Computed values

At the r2SCAN level, Li2MnAgP2 [P42/mcm] shows a computed band gap of 0.00 eV.
At the HSE06 level, calcite-type AlBO3 [R-3c] shows a volume of 7.9 Å³/atom. Measurements on it find a volume of 7.91 Å³/atom (diffraction).